Calculated properties

| crystal | symmetry | case | lab value | theory | remark | result |
|---|---|---|---|---|---|---|
| VCoGe | P4/nmm, No. 129 | - | - | GGA-PBEsol | - | lowest Γ-point phonon frequency excluding acoustic modes (imaginary reported as negative) 118.6 cm-1 |
| Rh3Ir5 | I-4m2, No. 119 | - | - | PBEsol+DMFT | - | largest persistent d-electron local moment in the paramagnet 0.086 μB; maximum instantaneous local moment of a d shell 1.288 μB; quasiparticle mass enhancement 1.062 |
| TiV5 | Cmmm | - | - | GGA-PBEsol | - | elastic Debye temperature θ_D 329.9 K |
| Au3Cu2 | P-3m1 | +2.4% uniaxial strain along [11-20] | - | GGA-PBEsol | - | mean atomic volume 15.9 Å^3/atom |
| In2Al5P3As4 | R3m | at 3 GPa | - | HSE | - | calculated minimum direct energy gap 2.028 eV |
| MgLa2CoO6 | R-3, No. 148 | ε_[0001] = -0.8%, uniaxial | - | GGA-PBEsol | - | magnetization M 0.10 μB/atom |
| MgTaRuCu | F-43m, No. 216 | - | - | GGA-PBEsol | - | formation enthalpy -0.04 eV/atom |
| BaAlGeF | P4/nmm, No. 129 | - | - | r²SCAN | - | a-axis lattice constant 4.223 angstrom; unit-cell parameter c 9.885 angstrom; calculated density 4.823 g/cm^3; mean nearest-neighbour distance 2.618 angstrom |
| CdI2-type silicon disulfide | P-3m1, No. 164 | strained +2.25% in shear between [0001] and [11-20] | - | r²SCAN | doubtful | orientationally averaged effective hole mass (harmonic average) 0.492 m0 |
| Ca4CoNi3Ga8 | Cm | - | - | SevenNet-l3i5 (machine-learned potential) | - | mean atomic volume 18.3 Å^3/atom |
| Ta5Pb | Cmmm | - | - | HSE | without LO-TO splitting | highest optical phonon frequency at Γ 191 cm-1 |
| Ti3Cr2C2N3 | I4mm | at 4 GPa | - | GGA-PBEsol | - | average DOS within approximately ±0.2 eV of the Fermi level 0.472 states/eV per atom; maximum spin magnetic moment on a single atom 2.258 μB |
| L12 Ni3In | - | strained +5.4% in shear between [110] and [001] | - | GGA-PBEsol | - | magnetization M 0.17 μB/atom |
| BaAl2In2O7 | P6_3/m, No. 176 | under 4.5 GPa pressure | - | HSEsol | - | calculated minimum direct energy gap 5.031 eV; orientationally averaged effective hole mass (harmonic average) 1.747 m0; shear modulus (VRH average) 67.20 GPa; E_Hill 177.7 GPa; stiffness matrix element C11 252.1 GPa; stiffness matrix element C12 131.7 GPa |
| GaAl5SbAs5 | Pmm2, No. 25 | strained +1.5% in shear between [100] and [010] | - | DFT-LDA | - | calculated minimum direct energy gap 0.935 eV |
| Ti4CoNiAl5 | Pm, No. 6 | (010) in-plane biaxial strain of -3%, no out-of-plane cell relaxation | - | HISS | - | calculated band gap E_g 0.00 eV |
| HfTiNbGa | P4mm | on the lattice of HfTiNbSn | - | r²SCAN | - | calculated band gap E_g 0.00 eV |
| AgCNS | C2/c, No. 15 | - | a = 8.792, b = 7.998, c = 8.207 Å (293 K, X-ray diffraction, on the paper's own axes), density = 3.746 g/cm³ | r²SCAN | - | a-axis lattice constant 8.667 angstrom; length of lattice vector b 8.094 angstrom; unit-cell parameter c 8.149 angstrom; calculated density 3.866 g/cm^3; mean nearest-neighbour distance 1.525 angstrom; lattice angle β of the conventional cell 94.01 degrees |
| C2H3P | Cmc2_1, No. 36 | - | - | rVV10 | - | lowest Γ-point phonon frequency excluding acoustic modes (imaginary reported as negative) 70.36 cm-1 |
| Sn2SeTe | - | sheet, +1% biaxial strain in its plane | - | GGA-PBEsol | - | orientationally averaged effective hole mass (harmonic average) 0.111 m0; energy relative to the unstrained structure 1.742 meV/atom; avg. in-plane σ_2D (tension > 0) 0.569 N/m |
| KIrSe2 | P-3m1 | - | - | r²SCAN | - | stiffness matrix element C13 34.28 GPa; stiffness matrix element C33 89.62 GPa; stiffness matrix element C44 30.21 GPa; Poisson's ratio (Hill) 0.262; polycrystalline longitudinal elastic wave velocity v_l 4.034 km s⁻¹; polycrystalline transverse sound velocity 2.292 km s⁻¹ |
| NbInF3 | Pm-3m, No. 221 | - | - | DFT-LDA | doubtful: a missing or small moment may come from starting with too little spin, or none | mean atomic volume 14.8 Å^3/atom |
| Nb5W4Mo | P4/mmm | - | - | r²SCAN | - | average DOS within approximately ±0.2 eV of the Fermi level 0.663 states/eV per atom; shear modulus (VRH average) 71.88 GPa; E_Hill 195.9 GPa; stiffness matrix element C11 389.4 GPa; stiffness matrix element C12 168.3 GPa; stiffness matrix element C13 161.3 GPa |
| C4H12CuN2O4 | P21/c | - | - | rVV10 | doubtful | orientationally averaged effective hole mass (harmonic average) 5.497 m0 |